When monoclinic LiCa4GaAs4 [#8] (+0.8% [001] uniaxial strain) is calculated with PET-OMat-S (machine-learned potential) (remark: without LO-TO splitting), the ω_max(Γ) is 455 cm^-1.

When tetragonal RbN2 [#139] (biaxially strained by +1.5% in the (100) plane) is calculated with PET-OMat-S (machine-learned potential) (remark: without LO-TO splitting), the ω_max(Γ) is 1935 cm^-1.

We ran DFT (r2SCAN) on trigonal CV2 [#164] (biaxially strained by +2.25% in the (0001) plane) (remark: without LO-TO splitting) and found that its ω_max(Γ) is 652 cm^-1.

When orthorhombic CsPbSnCl5 [#69] is calculated with DFT (LDA) (remark: without LO-TO splitting), the ω_max(Γ) is 226 cm^-1.

We ran BLYP on orthorhombic ZnCu [#51] (remark: without LO-TO splitting) and found that its ω_max(Γ) is 232 cm^-1.

We ran PBE+D3(BJ) on trigonal Be2BiBr [#156] (in the Be2BiI lattice) (remark: without LO-TO splitting) and found that its ω_max(Γ) is 487 cm^-1.

We ran GFN1-xTB (tight binding) on β-Sn (-0.8% [110] uniaxial strain) (remark: without LO-TO splitting) and found that its ω_max(Γ) is 210 cm^-1. Experiment gives unstrained Sn (β-Sn, I41/amd) a highest zone-centre phonon of 132.5 cm⁻¹ (Γ5 mode, neutron scattering).

We ran PET-OMAD-S (machine-learned potential) on a 2D slab of TiSnSSe3 (remark: without LO-TO splitting) and found that its ω_max(Γ) is 322 cm^-1.

When hexagonal InBNSb [#187] is calculated with PBE+D3(BJ) (remark: without LO-TO splitting), the ω_max(Γ) is 775 cm^-1.

When KLiTe2 [P63/mmc] (at 3 GPa) is calculated with PW91 (remark: without LO-TO splitting), the ω_max(Γ) is 205 cm^-1.

We ran DFT-PBEsol on w-BN [P63mc] (-1% biaxial strain in the (10-10) plane) (remark: without LO-TO splitting) and found that its ω_max(Γ) is 1131 cm^-1. When unstrained BN (hexagonal, AA' stacking, P63/mmc) is measured, the highest zone-centre phonon is 1366 cm⁻¹ (Raman spectroscopy).

We ran DFT-PBEsol on GeSi2C3 [P63mc] (remark: without LO-TO splitting) and found that its ω_max(Γ) is 916 cm^-1.

We ran MACE-MPA-0 (machine-learned potential) on trigonal Al2InGa3As6 [#157] (remark: without LO-TO splitting) and found that its ω_max(Γ) is 338 cm^-1.

We ran GFN1-xTB (tight binding) on orthorhombic GeSi2 [#74] (pressure: 3 GPa) (remark: without LO-TO splitting) and found that its ω_max(Γ) is 469 cm^-1.

When orthorhombic Pt2GeSi [#51] is calculated with PET-OMat-S (machine-learned potential) (remark: without LO-TO splitting), the ω_max(Γ) is 331 cm^-1.

We ran PET-MAD-S 1.6 (machine-learned potential) on trigonal Te [#154] (+1.2% [0001] uniaxial strain) (remark: without LO-TO splitting) and found that its ω_max(Γ) is 136 cm^-1. As measured, unstrained Te (P3121) has a highest zone-centre phonon of 141.2 cm⁻¹ (powder, Raman).